Ta2WGe3Si3 [C2], Hf substituting for Ta, 1 in 6 by r2SCAN -> a 4.824 Å, lattice constant b 8.449 Å, lattice parameter c 6.633 Å, mean dopant–neighbour distance over the 10 closest atoms 2.759 Å, volume change per atom 1.046 %
Bi$_{2}$Ge$_{2}$O$_{7}$ [C2/m, monoclinic] by HSE06 -> a 7.283 Å, lattice constant b 9.312 Å, lattice parameter c 4.925 Å, crystallographic density D$_{x}$ 6.821 g/cm^3, mean distance to the closest neighbouring atom 1.847 Å, lattice angle β of the conventional cell 100.2 degrees
Cu$_{4}$AuLa$_{2}$Si$_{3}$ [C222, orthorhombic], substitutional gallium impurity at the silicon site (Ga$_{Si}$) (5-fold site), on 1 of 9 sublattice sites by r2SCAN -> a 5.993 Å, lattice constant b 5.991 Å, lattice parameter c 9.905 Å, mean dopant–neighbour distance over the 5 closest atoms 2.523 Å, volume change per atom 0.656 %
TiSiC$_{2}$ [P$\bar{4}$m2, tetragonal], substitutional phosphorus impurity at the carbon site (P$_{C}$), doped with 3.12% phosphorus by r2SCAN -> a 3.201 Å, lattice parameter c 4.657 Å, mean dopant–neighbour distance over the 4 closest atoms 2.292 Å, volume change per atom 1.641 %
lutetium vanadate (LuVO$_{4}$) [C2/c, monoclinic], substitutional sodium impurity at the vanadium site (Na$_{V}$), on 1 of 4 sublattice sites by HSE06 -> a 5.108 Å, lattice parameter c 11.13 Å, mean dopant–neighbour distance over the 4 closest atoms 2.148 Å, volume change per atom 6.359 %
SrMg2PtGa, (100) film, about 9 Å thick by PBEsol -> a 4.367 Å, lattice constant b 11.82 Å, mean distance to the closest neighbouring atom 2.673 Å, thickness t measured between outermost atomic centres 6.662 Å
titanium(II) telluride (TiTe) [Pnma, orthorhombic] by r2SCAN -> a 6.799 Å, lattice constant b 3.780 Å, lattice parameter c 6.713 Å
NbVO$_{4}$ [P$\bar{4}$2$_{1}$m, tetragonal], substitutional hydrogen impurity at the oxygen site (H$_{O}$) (next to 2 Nb and 1 V), doped with 6.25% hydrogen by r2SCAN -> a 4.693 Å, lattice parameter c 6.038 Å, mean dopant–neighbour distance over the 3 closest atoms 2.113 Å, volume change per atom 0.605 %
WHf$_{3}$C$_{4}$ [C2/m, monoclinic] by r2SCAN -> a 10.70 Å, lattice constant b 3.219 Å, lattice parameter c 5.571 Å, crystallographic density D$_{x}$ 13.49 g/cm^3, mean distance to the closest neighbouring atom 2.245 Å, lattice angle β of the conventional cell 100.1 degrees
BiIn$_{2}$Pd$_{8}$ [Cmmm, orthorhombic] by r2SCAN -> a 5.696 Å, lattice constant b 5.701 Å, lattice parameter c 11.66 Å
CaK$_{2}$Br$_{4}$, (100)-oriented slab, thickness ≈ 12 Å, indices referred to the ordered cell by PBEsol -> a 4.234 Å, lattice constant b 8.888 Å, mean distance to the closest neighbouring atom 2.980 Å, thickness t measured between outermost atomic centres 10.03 Å
chalcopyrite copper aluminum sulfide, substitutional boron impurity at the aluminum site (B$_{Al}$), doped with 12.5% boron by HSE06 -> a 5.294 Å, lattice parameter c 10.30 Å, mean dopant–neighbour distance over the 4 closest atoms 1.964 Å, volume change per atom -2.832 %
TiWTa$_{4}$C$_{6}$ [P3m1, trigonal], substitutional hafnium impurity at the tantalum site (Hf$_{Ta}$) (site 2 of 4), on 1 of 16 sublattice sites by r2SCAN -> a 3.136 Å, lattice parameter c 15.33 Å, mean dopant–neighbour distance over the 6 closest atoms 2.256 Å, volume change per atom 0.450 %
Al$_{3}$Cu$_{2}$La [P6/mmm, hexagonal], substitutional silver impurity at the copper site (Ag$_{Cu}$), on 1 of 18 sublattice sites by r2SCAN -> a 5.466 Å, lattice parameter c 4.113 Å, mean dopant–neighbour distance over the 6 closest atoms 2.665 Å, volume change per atom 0.729 %
beta-arsenic(III) telluride [R$\bar{3}$m, rhombohedral], substitutional beryllium impurity at the tellurium site (Be$_{Te}$) (6-fold site), on 1 of 21 sublattice sites by r2SCAN+D3(BJ) -> a 3.965 Å, lattice parameter c 29.98 Å, mean dopant–neighbour distance over the 6 closest atoms 2.455 Å, volume change per atom -3.253 %
TiNi [P2$_{1}$/m, monoclinic] by PBEsol -> a 2.883 Å, lattice constant b 3.969 Å, lattice parameter c 4.858 Å, crystallographic density D$_{x}$ 6.659 g/cm^3, mean distance to the closest neighbouring atom 2.511 Å, lattice angle β of the conventional cell 107.1 degrees; vs measured: a = 2.885, b = 4.12, c = 4.622 Å (powder, X-ray diffraction, on the paper's own axes), density 6.45 g/cm³ (martensite)